Crystal  Symmetry  Case  Functional  Remark  Result  experiment
MgPt2Al  I4/mmm  -  r2SCAN+SOC  -  atomic volume 14.7 Å³ per atom  -
Sc6CuAuIn4  I4/mmm, no. 139  (001) in-plane biaxial strain of -3%  PBEsol  -  atomic volume 20.0 Å³ per atom  -
Zr4AgAl3  Pmmm, no. 47  -  PBEsol  -  atomic volume 18.9 Å³ per atom  -
Mg2HgZnTe4  Pmm2, no. 25  (100) plane strained biaxially by +1.6%, remaining dimensions unchanged  r2SCAN+D3(BJ)  -  min. optical phonon freq. at Γ (imag. as negative) 27.21 1/cm; average electronic part of the relative permittivity 7.082; n∞ (orientational average) 2.661  -
H2Cd2O3  P-3m1, no. 164  -  HSE06+D3(BJ)  -  calculated minimum direct band gap 2.263 eV  -
InAlN2  Pmc21, no. 26  -  PBEsol on HSE06 bands+SOC  -  orientation-averaged electron mobility at 300 K 746.6 cm2/V·s; mean electron mobility in the plane of strain at 300 K 715.3 cm2/V·s; 300 K electron mobility, perpendicular to the plane of strain 809.3 cm2/V·s; hole mobility at 300 K averaged over x, y and z 44.28 cm2/V·s; average hole mobility in the strained plane at 300 K 58.60 cm2/V·s; hole mobility perpendicular to the strained plane at 300 K 15.65 cm2/V·s  -
Mg2Cu6C  Fm-3m  -  r²SCAN  -  formation enthalpy 0.17 eV per atom  -
ZrCo2P2  P-3m1, no. 164  uniaxial strain ε = +1% along [11-20]  r²SCAN  -  atomic volume 14.0 Å³ per atom  -
MgPb4SSe4  R3m, no. 160  -  r²SCAN  without LO-TO splitting  top zone-centre optical mode 298 1/cm  -
MoGaOCl4  C2, no. 5  -  r²SCAN  -  calculated bandgap 0.55 eV  -
Ca2MnO3  Immm, no. 71  -  DSH  -  maximum atom-resolved spin moment 4.662 μ_B  -
NaScAg2Cl6  R3, no. 146  -  PBEsol  -  static k value 10.0  -
InBiSbTe  P-1, no. 2  -  PBEsol  -  average distance from Bi to its 6 nearest neighbors 3.176 Å  -
Rb4K4Se3S  Pm, no. 6  -  PBEsol  -  formation enthalpy -1.07 eV per atom  -
ScCd3AlO6  R3m, no. 160  at p = 8 GPa  HSE06  -  unit-cell edge length a 3.299 Å; c lattice constant 44.28 Å; ρ 6.028 g/cm^3; average nearest-neighbor distance 2.023 Å; min. Al–1NN distance 1.824 Å; longest Al–neighbour distance in the first coordination sphere 1.905 Å  -
sodium hexafluorotantalate  Fm-3m, no. 225  -  HSE06  without LO-TO splitting  top zone-centre optical mode 714 1/cm  -
AuC4N3  Ima2, no. 46  -  rVV10  doubtful: it relaxed to a cell whose proportions differ from the given one's by over 8%  electron effective mass 2.31 m0  -
iron palladium  I41/amd, no. 141  (001) plane strained biaxially by +1%, remaining dimensions unchanged  HSE06  -  calculated bandgap 0.00 eV  -
Li2TaBiO6  R3, no. 146  -  PBEsol  -  min. optical phonon freq. at Γ (imag. as negative) 155.5 1/cm; average electronic part of the relative permittivity 6.093; n∞ (orientational average) 2.468; signed birefringence (nε − nω) 0.114  -
cobalt carbodiimide  P63/mmc, no. 194  (0001) in-plane biaxial strain of -3%  r2SCAN+rVV10  -  atomic volume 8.3 Å³ per atom  -
TiMo2Ni9  Fmmm, no. 69  -  PBEsol  -  density of states within about 0.4 eV of the Fermi energy 0.685 states/eV per atom; isotropic shear modulus μ (Hill approximation) 107.2 GPa; modulus of elasticity (Hill average) 280.5 GPa; Poisson's ratio (Hill) 0.308; longitudinal wave speed cL in a polycrystal 6.442 km s⁻¹; polycrystalline transverse sound velocity 3.391 km s⁻¹  -
HfTi2Zn  P4/mmm, no. 123  -  AM05  -  density of states within about 0.2 eV of the Fermi energy 1.134 states/eV per atom; Fermi-surface average of vF 2.468 10⁵ m/s  -
Co4Ga3Ge  P4/mmm, no. 123  uniaxial strain ε = +1% along [110]  HSE06  doubtful  atomic volume 12.0 Å³ per atom  -
Cr6PdPtN2  Fm-3m, no. 225  -  HSE12s  -  calculated bandgap 0.00 eV  -
IrRuCuAl  F-43m, no. 216  -  PBEsol  -  intrinsic resistivity at 300 K 18.3 μΩ cm  -
W2Co3Al  Cmmm, no. 65  -  PBEsol  -  atomic volume 12.3 Å³ per atom  -
Al2B  R-3m, no. 166  -  r²SCAN  -  intrinsic resistivity at 300 K 5.2 μΩ cm  -
Mg5ZnO6  P-6m2  -  HSE06  -  calculated minimum direct band gap 4.622 eV  -
Mg3CdO4  Pmmm  +0.75% uniaxial strain along [100]  r²SCAN  -  total energy per atom referenced to zero strain 0.469 meV/atom; uniaxial stress (tension positive) 1.915 GPa  -
gold(III) bromide  P-1, no. 2  -  PET-OMAD-S+D3(BJ) (machine-learned potential)  -  atomic volume 27.3 Å³ per atom  AuBr3 (P21/c): volume 30.66 Å³/atom (diffraction)
Nb2Ta4Mo3  P-3m1, no. 164  with the lattice vectors of Nb2W4Mo3  HSE06  -  calculated bandgap 0.00 eV  -
CaMgScIn  F-43m, no. 216  -  r²SCAN  -  formation enthalpy -0.32 eV per atom  -